DFT results

| Formula | Space group | System | Functional | Remark | Result | experimental value |
|---|---|---|---|---|---|---|
| tetragonal CuO2 | I41/amd | - | rev-vdW-DF2 | - | volume per atom 10.9 Å3/atom | CuO2 (Fmmm): volume 18.93 Å³/atom (diffraction) |
| Be4FeGe | F-43m | - | RPA@r2SCAN | - | formation energy per atom -0.06 eV atom⁻¹ | - |
| orthorhombic LiMgFeO3 | Imm2 | +1.5% strain along [001], no Poisson relaxation | LMBJ | - | largest atomic spin magnetic moment 4.090 μ_B | - |
| tetragonal LaNbO4 | I41/amd | - | GGA-PBEsol | doubtful | hole effective mass mh* harmonically averaged over directions 1.627 m_e | - |
| orthorhombic LiAg2Cl3 | Cmcm | - | HSE06 | - | median optical excitation energy 9.960 eV | - |
| BaLaTi2C5 | P4/mmm | - | SevenNet-l3i5 (machine-learned potential) | - | formation energy per atom 0.47 eV atom⁻¹ | - |
| monoclinic Sc2Ga2SnO8 | C2/m | - | MACE-MPA-0 (machine-learned potential) | - | volume per atom 12.1 Å3/atom | - |
| Mn5Co | Amm2 | - | r2SCAN+rVV10 | - | volume per atom 10.2 Å3/atom | - |
| NaAgH2S2 | Pm | - | r²SCAN | - | electron effective mass 0.31 m_e | - |
| rhombohedral InAuS | R-3m | - | PET-OMat-S (machine-learned potential) | - | minimum optical phonon frequency ω_min at the Γ point (imaginary modes negative) -55.25 cm-1 | - |
| FeCSi | C2/m | spins ferromagnetic | TM | - | net magnetic moment μ 0.19 Bohr magnetons per atom | - |
| tetragonal MgSnF6 | P4/mmm | P4/mmm atomic arrangement with 67% mixed pairs | PBEsol+D3 | doubtful: it includes the strain energy of another functional's geometry | total-energy difference E − E(ordered Fm-3m) 81.05 meV per atom | - |
| tetragonal Au3Ni5 | I-4m2 | without spin polarization | HSE06 | - | DOS near EF (about ±0.4 eV) 0.782 states/eV per atom | - |
| tetragonal Rb3AlF6 | I4/mmm | - | r2SCAN0 | - | calculated Eg (direct) 8.778 eV | - |
| trigonal ZrNb2Si2C5 | P3m1 | - | MS2 | - | DOS near EF (about ±0.2 eV) 0.343 states/eV per atom | - |
| orthorhombic NbMoB2 | Amm2 | - | GGA-PBEsol | without LO-TO splitting | maximum zone-center phonon frequency (no LO-TO splitting) 661 cm-1 | - |